Computed values

DD-RSH-CAM gives C4H5NO4S (space group No. 2) a calculated E_g^dir of 6.895 eV.
TM gives WAg12 (space group Im-3) a V/N of 17.4 A^3/atom.
PBEsol+DMFT predicts that Hf5CrN6 (space group No. 12) (remark: not the ground state) has a max. long-lived d moment (PM state) of 2.296 μ_B and a largest instantaneous d-electron local moment of 2.641 μ_B.
LDA gives TaW3C2N2 (space group No. 8) (under uniaxial strain of +1.6% in the [001] direction) a calculated bandgap energy of 0.00 eV.
WC predicts that ordered Ti2PtSi1.5Ge0.5 (space group No. 38) has an electronic density of states near the Fermi level (within about 0.2 eV) of 0.630 states/eV per atom.
r2SCAN predicts that Hf3CdC2 (space group No. 194) (+1.6% (11-20) biaxial strain) has an out-of-plane strain normal to (11-20) of -0.719 %.
HSE06+D3 predicts that COTe (space group No. 160) has a calculated E_g^dir of 4.149 eV and a harmonic mean of the directional hole effective masses of 1.732 mₑ.
RPA@r2SCAN predicts that TiFeAs (space group P-62m) (remark: doubtful: it includes the strain energy of another functional's geometry) has a heat of formation of -0.67 eV atom⁻¹.
r2SCAN gives RbKMgSnTe4 (space group P4222) an electron effective mass m* of 0.32 mₑ.
LDA predicts that Kr (space group Fm-3m) has an electron effective mass m* of 0.51 mₑ. When Kr (solid, Fm-3m) is measured, the electron mass is 0.5 m_e (from Wannier series of methyl iodide impurity, impurity absorption spectra).
LAK gives Ta2Ti3C2N3 (space group No. 156) an electronic density of states near the Fermi level (within about 0.2 eV) of 0.756 states/eV per atom.
PET-OMat-S (machine-learned potential) predicts that Ni2In-type SrF2 has a V/N of 14.8 A^3/atom. Experimentally, SrF2 (Fm-3m) has a volume of 16.26 Å³/atom (diffraction).
HSE06 gives cubic perovskite CsMgF3 (initial symmetry P4/mbm) a total energy with respect to the Pm-3m structure of 0.00 meV per atom.
r2SCAN-L gives CoPtGeSi3 (space group No. 160) an electronic density of states near the Fermi level (within about 0.2 eV) of 0.229 states/eV per atom.
r2SCAN+D3(BJ) gives Bi2Se (space group P-3m1) (+2.25% shear strain between [11-20] and [1-100]) (remark: doubtful: the k-mesh, or the interpolation on it, may be too coarse) an energy relative to the unstrained structure of 1.414 meV per atom and a τ_shear of 0.637 GPa.
revPBE0 gives InAl4BAs6 (space group No. 156) a calculated E_g^dir of 1.054 eV.
SevenNet-0 (machine-learned potential) predicts that Y4IrO3 (space group No. 65) has a lowest optical phonon frequency at Γ (imaginary shown as negative) of -66.08 cm-1.
rev-vdW-DF2 gives AgGaP2Se6 (space group No. 163) (-0.5% (0001) biaxial strain) an energy relative to the unstrained structure of 0.473 meV per atom and an average in-plane stress (σ_xx + σ_yy)/2 (tensile > 0) of -0.584 GPa.
HSE06 predicts that ordered AlAs0.75Sb0.25 (space group No. 160) has an a of 4.099 angstrom, a c lattice constant of 40.25 angstrom, a ρ_calc of 3.866 g/cm³, a mean NN distance of 2.480 angstrom, a distance from arsenic to the closest atom in its first coordination shell of 2.457 angstrom and a longest As–neighbour distance in the first coordination sphere of 2.492 angstrom.
r2SCAN predicts that TiRuO3 (space group No. 161) has an electron effective mass m* of 1.44 mₑ.
r2SCAN gives ordered Fr2PdSb0.25As0.75 (space group No. 44) an electronic density of states near the Fermi level (within about 0.4 eV) of 0.567 states/eV per atom.
r2SCAN predicts that Y2NiZn (space group No. 123) has an electronic density of states near the Fermi level (within about 0.2 eV) of 0.582 states/eV per atom, an average Fermi velocity of 4.565 10⁵ m/s, a G_Hill of 36.27 GPa, an E_Hill of 93.78 GPa, a C11 of 131.3 GPa and a C12 of 48.32 GPa.
vdW-DF2 gives SnIn4Te7 (space group No. 164) an electronic density of states near the Fermi level (within about 0.4 eV) of 0.502 states/eV per atom.
r2SCAN+D3(BJ) gives Bi2Se3 (space group No. 12) (external pressure of 1 GPa) a calculated E_g^dir of 0.542 eV. As measured, Bi2Se3 (tetradymite, R-3m) at ambient pressure has a band gap of 0.27 eV (298 K).